Calculated properties

When a K₂CdSbH(100) slab in P2₁/m, #11 (t_film = 7.1 Å) is calculated with vdW-DF2, the CBM depth below vacuum is 2.11 eV.

We ran r2SCAN on Cd₂OSe in I4̄2d, #122 and found that its elastic modulus C44 is 28.68 GPa, its νH is 0.402, its vL (polycrystal) is 3.970 km s⁻¹, its shear sound speed (polycrystalline) is 1.606 km s⁻¹ and its elastic-constant Debye temperature TD is 193.9 K.

When Au6CuSn12 in R-3 is calculated with r2SCAN, the enthalpy of formation is -0.04 eV/atom.

When Co_Mg in Mg₂PN₃ in Cmc2₁, #36 (on 1 of 12 sublattice sites) is calculated with r2SCAN+rVV10, the calculated largest gap near EF is 1.958 eV and the calculated ε(lowest unoccupied) − ε(highest occupied) is 1.958 eV. Measurements on undoped Mg2PN3 (Cmc21) find an optical gap of 5.0 eV (at an unstated temperature, by diffuse reflectance spectroscopy).

When the (0001) surface of EuHg3 in P63/mmc (5.0 Å film) is calculated with PBEsol (remark: not the ground state), the D(E) averaged from about 0.2 eV below to about 0.2 eV above EF is 0.846 states/eV per atom and the largest local magnetic moment (spin contribution) is 6.928 Bohr magnetons.

When Na₃PuO₄ in Fmmm, #69 is calculated with LDA+U, the largest local magnetic moment (spin contribution) is 3.540 Bohr magnetons.

We ran PBEsol on a WPd₃Cu₂(110) slab in P4/mmm, #123 (t_film = 7.8 Å) and found that its γ_surf is 2.21 J/m^2.

We ran PBEsol on a Ti₃NbRu₄(110) slab in P4/mmm, #123 (t_film = 4.3 Å) and found that its work function Φ is 4.43 eV.

When Cl_Te in Zn₄Se₃Te in Pmm2, #25 (on 1 of 4 sublattice sites) is calculated with HSE06+D3(BJ) (remark: doubtful: it includes the strain energy of another functional's geometry), the substitution energy E_sub is 0.57 eV.

We ran LDA on TiO₂ (titanium dioxide) in P6₂22, #180 (remark: doubtful) and found that its directional harmonic mean hole mass ⟨1/mh*⟩⁻¹ is 1.649 m_e. Experimentally, TiO2 (anatase, I41/amd) has a hole mass of 0.8 m_e.

When La2RuRh3Si2P2 in C2 is calculated with r2SCAN, the D(E) averaged from about 0.4 eV below to about 0.4 eV above EF is 0.508 states/eV per atom and the energy relative to the composition-weighted average of LaRu₂SiP and LaRh₂SiP in their I4mm forms is 2.132 meV/atom.

When a Fe₅Co₂Pt₂Ni(110) slab in P4mm, #99 (t_film = 7.6 Å) is calculated with r2SCAN, the calculated band gap is 0.00 eV.